Crystal & Space group & Case & Functional & Remark & Result & expt. \\
\hline
ordered NiGe0.25Si0.75 & P2_1 & - & PBEsol & - & minimum first-shell coordination distance d_min of Ge 2.325 Å; maximum first-shell bond length around germanium 2.723 Å & - \\
rock-salt NaF & - & +2% uniaxial strain along [110] & PBE & - & lowest ω_opt(Γ) (< 0 if imaginary) 210.2 cm⁻¹ & - \\
InGa2N3 & Cmc21 & - & PBE & - & theoretical band gap 0.94 eV & - \\
InCu2 & P-3m1 & - & PBEsol & - & DOS within ~0.2 eV of E_F 0.293 states/eV per atom; average electron speed at the Fermi level 10.14 10⁵ m/s & - \\
In1 O3 Sc1 & R-3c & - & SevenNet-0 (machine-learned potential) & - & C44 52.14 GPa; Poisson's ratio ν_H in the Hill approximation 0.332; v_L (polycrystal) 6.365 km/s; v_t (polycrystal) 3.192 km/s; θ_D^el 456.0 K & - \\
Re1 S3 Se1 W1 & P3m1 & - & PBE+D3(BJ) & - & ρ_calc 8.366 g/cm³; mean nearest-neighbor separation 2.421 Å; a-axis length 3.221 Å; unit-cell edge length c 12.04 Å; average W-site bond length (6 nearest neighbors) 2.474 Å & - \\
Hg1 Se1 Sn1 Te1 & - & freestanding sheet & LDA & doubtful & work function Φ 4.90 eV & - \\
ordered Sn0.5Ge0.5Se & - & freestanding sheet, +2% uniaxial strain along a shortest lattice vector & MACE-MPA-0 (machine-learned potential) & - & strain energy E_s 0.803 meV per atom; in-plane uniaxial stress (+ tensile, − compressive) 0.275 N/m & - \\
Mg1 O6 Si2 Zn1 & Cm & +2% uniaxial strain along [010] & PBE0@PBE & - & theoretical band gap 6.30 eV & - \\
K2BiNbO6 & P4/mmm & on the lattice of K2TaNbO6 & LDA & doubtful & DOS within ~0.2 eV of E_F 0.087 states/eV per atom & - \\
B1 NaBr & - & - & PBE+D3(BJ) & - & mean atomic volume 26.1 Å^3/atom & volume = 26.65 Å³/atom (305 K, diffraction) \\
stannite Cu2ZnGeTe4 & - & - & PBEsol & - & ρ_calc 6.042 g/cm³; mean nearest-neighbor separation 2.558 Å; a-axis length 5.994 Å; unit-cell edge length c 11.86 Å; average Te-site bond length (4 nearest neighbors) 2.588 Å & density = 6.067 g/cm³ (stannite, 300 K, X-ray), a = 5.999 Å (reported as stannite, Cu/Zn disorder likely, X-ray diffraction) \\
In1 S2 Se2 Ta1 & Pm & -0.5% biaxial strain in the (100) plane & PET-MAD-S 1.6+D3(BJ) (machine-learned potential) & - & mean atomic volume 23.3 Å^3/atom & - \\
Nb1 P1 & P6_3/mmc & - & rev-vdW-DF2 & - & compression modulus 138 GPa & Nb1 P1 (I41md): bulk modulus = 207 GPa (synchrotron XRD in a diamond anvil cell) \\
wurtzite InSb & - & - & r²SCAN & - & C44 17.69 GPa; Poisson's ratio ν_H in the Hill approximation 0.283; theoretical Vickers hardness (H_v, empirical model) 3.297 GPa; v_L (polycrystal) 3.598 km/s; v_t (polycrystal) 1.979 km/s; θ_D^el 200.3 K & InSb (F-43m): Poisson's ratio = 0.298 (isotropic average of measured elastic constants), longitudinal speed of sound = 3.66 km/s (298 K), transverse speed of sound = 1.91 km/s (293 K); InSb (zincblende, F-43m): Knoop hardness = 223 kgf/mm², or 2.19 GPa (300 K), Debye temperature = 200 K (0 K) \\
Ag1 Au1 In1 Pd1 & F-43m & +1.5% biaxial strain in the (111) plane, other dimensions held & LDA & - & DOS within ~0.2 eV of E_F 0.324 states/eV per atom; average electron speed at the Fermi level 11.49 10⁵ m/s; strain energy E_s 8.125 meV per atom; average of the two in-plane principal stresses (tension taken as positive) 5.017 GPa & - \\
rock-salt KCl & Fm-3m & - & LDA & - & compression modulus 25 GPa & bulk modulus = 17.5 GPa (rocksalt, 298 K, isothermal, from compiled compressibilities) \\
Ga1 Sb1 Se3 & - & freestanding sheet & LDA & - & average electron effective mass 0.30 m_0 & - \\
In4 S1 Se1 Te2 & P3m1 & +1.5% biaxial strain in the (0001) plane, other dimensions held & vdW-DF-C09 & - & strain energy E_s 3.249 meV per atom; average of the two in-plane principal stresses (tension taken as positive) 1.093 GPa & - \\
diamond (C) & - & -0.5% biaxial strain in the (111) plane & PBE & - & strain energy E_s 1.104 meV per atom; average of the two in-plane principal stresses (tension taken as positive) -6.279 GPa & - \\
ordered Mg0.2Zn0.8O & R3m & at 20 GPa & PBE & - & theoretical band gap 1.07 eV & Mg0.2Zn0.8O (wurtzite, P63mc): band gap = 3.58 eV (film, 300 K, UV-Vis transmittance and reflectance) \\
N5 Ta4 & I4/m & +2% biaxial strain in the (110) plane & PBEsol & - & DOS within ~0.2 eV of E_F 0.181 states/eV per atom; strain energy E_s 17.72 meV per atom; average of the two in-plane principal stresses (tension taken as positive) 12.61 GPa & - \\
Cd2 Mg1 S1 Se2 & Imm2 & -1.2% biaxial strain in the (001) plane & HSE03 & - & theoretical E_g (direct) 1.950 eV & - \\
LiMg2Pt & Fm-3m & - & PBE & - & C44 55.44 GPa; Poisson's ratio ν_H in the Hill approximation 0.283; v_L (polycrystal) 4.411 km/s; v_t (polycrystal) 2.428 km/s; θ_D^el 315.0 K & - \\